Simulation summary

scheelite VLuO4 was studied in r²SCAN, where its ΔE_f equals -3.2 eV atom⁻¹. Within r²SCAN, Li8TiAl7Si8 [F-43m] is found to have a crystal density of 2.05 g/cm³, a decomposition energy (negative if stable) of 82 meV/atom, an atomization energy per atom of 3.54 eV atom⁻¹ and a total DOS at the Fermi energy of 0.15 per eV per atom. V2MoO5 [P-1] was studied in r2SCAN+U, where its computed energy band gap equals 0.5 eV. Within r2SCAN+rVV10, PdC [P2_1/m] (remark: the magnetic order is undecided) is found to have a net magnetic moment μ of 0.1 Bohr magnetons per atom. CrCu4Se5 [R-3m] was studied in r2SCAN+rVV10 (remark: the magnetic order is undecided), where its maximum local moment m_max equals 2.97 μB, its magnetic polarization J equals 0.17 T, its absolute DOS spin polarization at E_F equals 8 % and its energy advantage of parallel spin alignment over the best alternative arrangement equals 0.0 meV per magnetic atom. Within r²SCAN, ScRbFr2F6 [Fm-3m] is found to have an atomic volume of 21 A^3/atom. Within HSE, TcLaO2N [Pna2_1] is found to have a computed energy band gap of 1.6 eV. OsSnNa2O6 [R3] was studied in r²SCAN, where its ΔE_f equals -1.6 eV atom⁻¹. Within r²SCAN, Ga2RuO5 [C2/c] is found to have a maximum local moment m_max of 0.96 μB, a magnetic polarization J of 0.00 T and an energy advantage of parallel spin alignment over the best alternative arrangement of -176 meV per magnetic atom. W2TaGe [P4/mmm] was studied in r²SCAN, where its crystal density equals 16.06 g/cm³, its decomposition energy (negative if stable) equals 96 meV/atom, its atomization energy per atom equals 7.01 eV atom⁻¹ and its total DOS at the Fermi energy equals 0.30 per eV per atom. Within GGA-PBEsol, Co3Se4 [C2/m] is found to have an atomic volume of 15 A^3/atom. In the lab, it shows a volume of 16.40 Å³/atom (diffraction). ZrY3O6 [R-3] was studied in r²SCAN, where its computed energy band gap equals 0.2 eV. Within r2SCAN+rVV10, RuSnPd2Te6 [P2/m] is found to have an atomic volume of 24 A^3/atom. Within r²SCAN, CuBaSeS [Cmce] is found to have a net magnetic moment μ of 0.0 Bohr magnetons per atom. MoK3O5 [I4/m] was studied in G₀W₀@r2SCAN, where its minimum direct G0W0 band gap (r2SCAN starting point) equals 5.24 eV and its difference between the direct and fundamental band gaps (G0W0 from r2SCAN) equals 0.00 eV. N4H16P4O12 [Cmce] was studied in r2SCAN+rVV10, where its ΔE_f equals -1.3 eV atom⁻¹. Nb2AlO6 [P4_2/mnm] was studied in r²SCAN, where its net magnetic moment μ equals 0.0 Bohr magnetons per atom. Within r²SCAN, GaTa3N6 [Cm] is found to have an atomic volume of 14 A^3/atom. the Sn5In3Li3(101) surface [P-42m] was studied in r2SCAN+rVV10, where its surface energy per unit area equals 0.7 J/m². TiGe3N5 [R-3m] was studied in r²SCAN, where its decomposition energy (negative if stable) equals 98 meV/atom and its atomization energy per atom equals 4.94 eV atom⁻¹. ScAgS2 [P3m1] was studied in r²SCAN, where its ΔE_f equals -1.4 eV atom⁻¹. Al2B [C2/m] was studied in r²SCAN, where its ΔE_f equals 0.0 eV atom⁻¹. Within r2SCAN+rVV10, MgAl2Se4 [P-42m] is found to have an atomic volume of 26 A^3/atom. Within r2SCAN+U, CdGaMoO4 [R3m] is found to have an atomic volume of 12 A^3/atom.